Simulation summary

Calculations on a free-standing 2D crystal of VPt2Se6 [C2/m] (1-layer) with PBE+D3(BJ) yield a work function of 5.17 eV. With PBE, we obtain for the (001) surface plane of MgNb2O5 [Cmcm] (14.7 Å thick film) a work function of 4.27 eV. Calculations on the (110) surface plane of ScGa [Pm-3m] (14.2 Å thick film) with LDA yield a work function of 4.04 eV. Calculations on the (11-20) surface plane of TaSiC2 [P3m1] (4.8 Å thick film) with r2SCAN yield a work function of 4.27 eV. Calculations on the (001) surface plane of NbH [I4/mmm] (5.9 Å thick film) with PBE yield a work function of 3.80 eV. Calculations on the (11-20) surface plane of α-CTa2 [P-3m1] (4.6 Å thick film) with r2SCAN yield a work function of 3.66 eV. Calculations on the (100) surface plane of PtNiGeSi [Pmn21] (3.5 Å thick film) with PBEsol yield a work function of 4.83 eV. With revPBE, we obtain for the (001) surface plane of rock-salt GeC (8.7 Å thick film) a work function of 4.25 eV. Calculations on a slab cut parallel to the (110) plane of TiFeSb (thickness t ≈ 8 Å) with LDA (remark: doubtful) yield a work function of 4.38 eV. Calculations on the (111) surface plane of NiAs2 [Fm-3m] (16.7 Å thick film) with PW91 yield a work function of 4.80 eV. Calculations on tungsten-site antimony (SbW) in a sheet of WSeTe (1 of 12 replaced) with PBEsol (remark: doubtful) yield a work function of 4.91 eV. With MS2, we obtain for a sheet of 3R-NbSe2 [R3m] (2 layers) a work function of 5.68 eV. Experimentally, NbSe2 (P63/mmc) has a work function of 5.9 eV. With PBE, we obtain for the (100) surface plane of C11b NbSi2 (4.9 Å thick film) a work function of 4.35 eV. In experiments on NbSi2 (P6222), the work function is 4.19 eV (298 K). Calculations on the (100) surface plane of Ti3MoN2 [Imm2] (8.3 Å thick film) with r2SCAN yield a work function of 3.59 eV. Calculations on the (110) surface plane of FeCoPtNi [P4mm] (5.5 Å thick film) with LDA yield a work function of 5.32 eV. With PBEsol, we obtain for the (010) surface plane of TiVS2 [Pmc21] (5.8 Å thick film) a work function of 3.02 eV. With r2SCAN, we obtain for a free-standing 2D crystal of HfTe3 a work function of 5.18 eV. Calculations on a free-standing 2D crystal of SbTaSe4 [Cm] (1-layer) with r2SCAN yield a work function of 5.51 eV. With r2SCAN, we obtain for the (001) surface plane of rock-salt InN (14.0 Å thick film) a work function of 4.28 eV. Calculations on the (11-20) surface plane of NiHI [P63/mmc] (11.1 Å thick film) with PBEsol yield a work function of 5.23 eV. Calculations on a free-standing 2D crystal of ZrTe2 [P-3m1] (2-layer) with LDA yield a work function of 5.13 eV. With PBEsol, we obtain for the (100) surface of W3Ge2Si4 [C2/m] (6.0 Å film) a work function of 5.00 eV. Calculations on a (001) film of HfC (about 12 Å thick) with PBEsol yield a work function of 4.25 eV. Calculations on the (11-20) surface plane of InGaNSb [R3m] (5.8 Å thick film) with LDA (remark: doubtful) yield a work function of 4.80 eV. Calculations on the (11-20) surface plane of PtAg3Cu4 [R3m] (5.4 Å thick film) with LDA yield a work function of 4.62 eV. Calculations on the (100) surface of PtNiSi2 [Pmn21] (7.0 Å film) with r2SCAN yield a work function of 4.93 eV. With rev-vdW-DF2, we obtain for a free-standing 2D crystal of HfZrSe2Te2 [C2/m] (1-layer) a work function of 5.08 eV. With rev-vdW-DF2, we obtain for the (11-20) surface plane of WC-type MoN (7.1 Å thick film) a work function of 4.39 eV. As measured, MoN (phase not stated) has a work function of 5.33 eV (capacitor top electrode material). Calculations on a slab cut parallel to the (10-10) plane of AuCdSn2 (thickness t ≈ 12 Å (ordered-cell indices)) with PBE yield a work function of 4.03 eV. With PBE, we obtain for the (11-20) surface plane of Nb2C [P-3m1] (6.3 Å thick film) a work function of 3.37 eV. Calculations on the (110) surface of CoCuAl [F-43m] (5.9 Å film) with PBEsol (remark: doubtful) yield a work function of 4.24 eV. With LDA, we obtain for the (100) surface plane of CoPd [Pmmn] (5.3 Å thick film) a work function of 4.70 eV.